Task: estimate the HSE06@PBE result for trigonal Se in P3₂21.
Answer: calculated lowest direct bandgap 1.089 eV
When it is measured, the smallest direct gap is 1.95 eV (at an unstated temperature).

Task: estimate the GFN1-xTB (tight binding) result for Ge7Si3 in R3m (+1.6% biaxial strain in the (10-10) plane).
Answer: atomic volume 24.1 A^3/atom

Q: What does PBE give for cubic BiAlO₃ (at 2.5 GPa)?
A: The atomic volume is 10.8 A^3/atom.

Q: What does WC give for monoclinic Al₃GaPAs₃ in Cm (+0.8% uniaxial strain parallel to [010]) (remark: doubtful)?
A: The effective mass of electrons is 0.37 m_0.

Task: estimate the PET-OMat-S (machine-learned potential) result for Zn2STe in P3m1 (-1.5% biaxial strain in the (11-20) plane) (remark: without LO-TO splitting).
Answer: highest phonon wavenumber at q = 0 (without LO–TO splitting) 286 cm^-1

Q: What does HSE06@PBE give for cubic Mg₃As₂ in Pn3̄m (at the lattice parameters of Mg₃P₂)?
A: The calculated lowest direct bandgap is 1.635 eV.
Experimentally, unstrained Mg3As2 (cubic, Ia-3) has a band gap of 2.6 eV.

Task: estimate the PBE result for antifluorite Rb₂S in Fm3̄m.
Answer: lowest zone-center optical phonon frequency (negative if imaginary) 78.96 cm^-1

Task: estimate the MACE-MPA-0+D3(BJ) (machine-learned potential) result for monoclinic AgSO₃ in P2₁/m.
Answer: bulk modulus K 48 GPa